cubic ScH2 (space group Fm-3m, No. 225) (at the lattice parameters of TiH2) was studied in DFT-PBE, where its N(E) within ~0.2 eV of EF equals 0.194 states/eV per atom, its average Fermi velocity equals 6.384 10⁵ m/s, its ħω_p (directional average) equals 5.436 eV and its bulk resistivity × MFP, directional mean equals 10.83 10⁻¹⁶ Ω m².
Within optB88-vdW, SnMgSe2 (space group P4mm) (at 3 GPa) is found to have a N(E) within ~0.2 eV of EF of 0.164 states/eV per atom and an average Fermi velocity of 4.772 10⁵ m/s.
Within DFT-PBEsol, TlAlAs2 (space group P4/mmm) is found to have a N(E) within ~0.2 eV of EF of 0.393 states/eV per atom and an average Fermi velocity of 8.515 10⁵ m/s.
Within LDA (VWN), hexagonal Ni4GePt (space group P-6m2, No. 187) (at the lattice parameters of Ni4GeSi) is found to have a N(E) within ~0.2 eV of EF of 1.152 states/eV per atom.
Within DFT-PBEsol, orthorhombic ordered TiSi0.75Ge0.25 (space group Fmmm, No. 69) (uniaxial strain ∥ [001]: -1.2%) is found to have a N(E) within ~0.2 eV of EF of 0.574 states/eV per atom, a strain-induced change in total energy of 0.616 meV per atom and a uniaxial tensile stress (negative in compression) of -1.112 GPa.
A sheet of Hf3TiTe8 was studied in DFT (LDA) (remark: doubtful), where its N(E) within ~0.2 eV of EF equals 0.297 states/eV per atom.
Within DFT-PBE, TaRe2Mo2P5 (space group Amm2) (at 7.5 GPa) is found to have a N(E) within ~0.2 eV of EF of 0.496 states/eV per atom.
rhombohedral HfMoCN (space group R3m, No. 160) was studied in BLYP, where its N(E) within ~0.2 eV of EF equals 0.434 states/eV per atom and its average Fermi velocity equals 4.722 10⁵ m/s.
Experiment gives YZn (Pm-3m) a C11 of 94 GPa and a C12 of 46.5 GPa (single crystal, single-crystal measurement). B2 YZn (space group Pm-3m) was studied in DFT-PBEsol, where its N(E) within ~0.2 eV of EF equals 1.161 states/eV per atom, its average Fermi velocity equals 2.862 10⁵ m/s, its G_VRH equals 34.41 GPa, its aggregate Young's modulus Y (VRH) equals 87.91 GPa, its elastic stiffness constant C11 equals 94.86 GPa and its elastic stiffness constant C12 equals 51.28 GPa.
A two-dimensional structure of In2SSeTe was studied in DFT-PBEsol, where its N(E) within ~0.2 eV of EF equals 0.236 states/eV per atom.
monoclinic SrZrCo4As4 (space group C2/m, No. 12) (without spin polarization) was studied in WC, where its N(E) within ~0.2 eV of EF equals 1.166 states/eV per atom.
PbSiCSn (space group Pmm2) (on the lattice of GeSiCSn) was studied in DFT-PBEsol, where its N(E) within ~0.2 eV of EF equals 0.238 states/eV per atom and its average Fermi velocity equals 9.416 10⁵ m/s.
Within DFT-PBE, rhombohedral BiRuO3 (space group R3m, No. 160) is found to have a N(E) within ~0.2 eV of EF of 0.500 states/eV per atom, a spin polarisation near the Fermi level of -48.10 % and a maximum atom-resolved spin moment of 0.541 μ_B.
Within rev-vdW-DF2, orthorhombic Cr2PBr2I (space group Pmm2, No. 25) (spin-polarized, FM) is found to have a N(E) within ~0.2 eV of EF of 0.317 states/eV per atom, a spin polarisation near the Fermi level of 99.93 % and a maximum atom-resolved spin moment of 3.211 μ_B.
Within DFT (LDA), a two-dimensional structure of TiTaS2Te2 (biaxial strain ε∥ = +2%) is found to have a N(E) within ~0.2 eV of EF of 0.603 states/eV per atom, a strain-induced change in total energy of 7.144 meV per atom and a mean in-plane 2D stress (positive = tensile) of 1.672 N/m.
rocksalt InN was studied in DFT-PBE, where its N(E) within ~0.2 eV of EF equals 0.025 states/eV per atom, its G_VRH equals 94.84 GPa, its aggregate Young's modulus Y (VRH) equals 236.5 GPa, its energy difference ΔE with respect to the wurtzite phase equals 217.2 meV per atom, its Poisson's ratio νH in the Hill approximation equals 0.247 and its speed of sound (longitudinal, polycrystalline) equals 5.907 km s⁻¹.
Within DFT-PBE, Zn3GaN (space group Pm-3m) is found to have a N(E) within ~0.2 eV of EF of 0.478 states/eV per atom.
hexagonal Pt6TiSi2 (space group P-6, No. 174) (-3% biaxial strain parallel to (0001), zero out-of-plane strain) was studied in DFT-PBEsol, where its N(E) within ~0.2 eV of EF equals 0.214 states/eV per atom, its strain-induced change in total energy equals 47.72 meV per atom and its ⟨σ∥⟩ (tension positive) equals -18.59 GPa.
Within RPBE, rhombohedral Ti2CSi (space group R-3m, No. 166) ((10-10) biaxial strain, ε = +1.5%) is found to have a N(E) within ~0.2 eV of EF of 0.543 states/eV per atom, an average Fermi velocity of 3.668 10⁵ m/s, a strain-induced change in total energy of 6.047 meV per atom and a ⟨σ∥⟩ (tension positive) of 4.426 GPa.
hexagonal Pd3Ni3GeSi2 (space group P-6, No. 174) (at p = 8 GPa) was studied in DFT-PBEsol, where its N(E) within ~0.2 eV of EF equals 0.234 states/eV per atom.
Experimentally, Mn2As (P4/nmm) has an ordered moment of 3.5 μB (tetragonal, for Mn, 290 K, Mn II site). tetragonal Mn2As (space group P4/nmm, No. 129) was studied in DFT (LDA), where its N(E) within ~0.2 eV of EF equals 0.899 states/eV per atom, its spin polarisation near the Fermi level equals -12.48 % and its maximum atom-resolved spin moment equals 2.725 μ_B.
Within DFT-r2SCAN, PtTe (space group R-3m) is found to have a N(E) within ~0.2 eV of EF of 0.461 states/eV per atom and an average Fermi velocity of 8.075 10⁵ m/s.
Within DFT (LDA), tetragonal Ca2TiMnO6 (space group P4/mmm, No. 123) (at the lattice parameters of Sr2TiMnO6) (remark: doubtful) is found to have a N(E) within ~0.2 eV of EF of 0.103 states/eV per atom and a spin polarisation near the Fermi level of 89.16 %.
Within DFT (LDA), orthorhombic Cu5NiSn2 (space group Pmm2, No. 25) (uniaxial strain ∥ [010]: +0.8%) is found to have a N(E) within ~0.2 eV of EF of 0.350 states/eV per atom.
trigonal NiRhCo2 (space group P3m1, No. 156) (at the lattice parameters of RuRhCo2) was studied in revTPSS, where its N(E) within ~0.2 eV of EF equals 1.026 states/eV per atom, its average Fermi velocity equals 3.048 10⁵ m/s, its spin polarisation near the Fermi level equals -52.62 % and its maximum atom-resolved spin moment equals 1.812 μ_B.
monoclinic In4Sn (space group C2/m, No. 12) (+1.5% biaxial strain parallel to (001), zero out-of-plane strain) was studied in DFT-PBE, where its N(E) within ~0.2 eV of EF equals 0.477 states/eV per atom and its ⟨σ∥⟩ (tension positive) equals 1.240 GPa.
hexagonal TaNb2P3 (space group P-6m2, No. 187) was studied in DFT (LDA) (remark: doubtful), where its N(E) within ~0.2 eV of EF equals 0.221 states/eV per atom.
Within BLYP, tetragonal HgBa2CuO4 (space group P4/mmm, No. 123) ((001) biaxial strain, ε = -1.5%) is found to have a N(E) within ~0.2 eV of EF of 0.090 states/eV per atom, a strain-induced change in total energy of 4.388 meV per atom and a ⟨σ∥⟩ (tension positive) of -2.459 GPa.
Within DFT-PBE, PtPd5Si3 (space group Amm2) (+2.25% uniaxial strain along [001], other dimensions held) is found to have a N(E) within ~0.2 eV of EF of 0.210 states/eV per atom, a strain-induced change in total energy of 4.827 meV per atom and a uniaxial tensile stress (negative in compression) of 4.574 GPa.
cubic Ti4C3N (space group Pm-3m, No. 221) ((001) biaxial strain, ε = +1.6%) was studied in DFT-PBE, where its N(E) within ~0.2 eV of EF equals 0.232 states/eV per atom, its strain-induced change in total energy equals 8.824 meV per atom and its ⟨σ∥⟩ (tension positive) equals 8.630 GPa.
hexagonal ZrNbN2 (space group P-6m2, No. 187) was studied in WC+SOC, where its N(E) within ~0.2 eV of EF equals 0.378 states/eV per atom and its average Fermi velocity equals 4.288 10⁵ m/s.
Within DFT-PBE, cubic Ba2TiTaO6 (space group Fm-3m, No. 225) is found to have a N(E) within ~0.2 eV of EF of 0.251 states/eV per atom.